C6H12O4 (P2/c): calculated and measured properties

Volume
- calculated, r²SCAN+rVV10: 7.83 Å³/atom
- measured: 8.41 Å³/atom (208 K, diffraction)